First-principles data

Compound, Symmetry, Theory, Remark, Result, lab value
As2HgNa4, R-3m, r2SCAN+rVV10, -, "calculated smallest direct band-gap energy E_g,dir 1.11 eV", -
Br6IRb2Ta, Fd-3m, r2SCAN meta-GGA, -, magnetic moment per atom 0.00 μB/atom, -
IrNbSi, Pnma, r2SCAN meta-GGA, -, formation energy from the elements -0.93 eV/atom, -
S4TaTl3, I-43m, HSE06 hybrid DFT, -, calculated E_gap 3.23 eV, band gap 2.6 eV
BrF2KNa2, P4/mmm, r2SCAN meta-GGA, -, mass per unit volume 2.76 g/cc; decomposition energy (negative if stable) 39 meV atom⁻¹; crystal binding energy relative to isolated atoms 3.61 eV/atom, -
IrSi2V5, Pm, r2SCAN meta-GGA, -, formation energy from the elements -0.64 eV/atom, -
lithium zinc phosphate (LiZnPO4), R3, r2SCAN meta-GGA, -, magnetic moment per atom 0.00 μB/atom, -
CsCuCl2, I4/mcm, r2SCAN meta-GGA, -, mean atomic volume 33.1 Å³/atom, -
F6ReTl, R-3m, r2SCAN meta-GGA, -, formation energy from the elements -2.33 eV/atom, -
lithium sodium carbonate (NaLiCO3), P-6, r2SCAN meta-GGA, -, mean atomic volume 10.7 Å³/atom, "NaLiCO3 (P1): volume 10.78 Å³/atom (295 K, diffraction)"
B6Ca3Co7Ni2, Cmmm, r2SCAN meta-GGA, -, magnetic moment per atom 0.05 μB/atom, -
Co2Ge2Sm, I4/mmm, DFT (PBE), 4f levels left out, calculated E_gap 0.00 eV, -